Computed values

Pb₃Y₅ (P6₃/mcm) by GGA-PBEsol -> volume per atom 28 Å3/atom
Bi₅Ti₃Cs (P6/mmm) by vdW-DF-cx -> C33 26.1 GPa, C44 13.3 GPa, C66 26.5 GPa
Hg₂SO₄ (P2/c) by PBE0 -> theoretical lowest direct bandgap 4.95 eV
cubic Laves phase Cr₂Nb by vdW-DF2 -> shear modulus of a randomly oriented polycrystal 48.8 GPa, Young's modulus of a randomly oriented polycrystal 136 GPa, Poisson's ratio (polycrystalline average) 0.390, C11 258 GPa, C12 178 GPa, C13 178 GPa [measured: shear modulus 79.6 GPa (experiment quoted from Chu et al. 1995), Young's modulus 220 GPa (Laves), Poisson's ratio 0.32 (experiment quoted from Thoma et al. 1997)]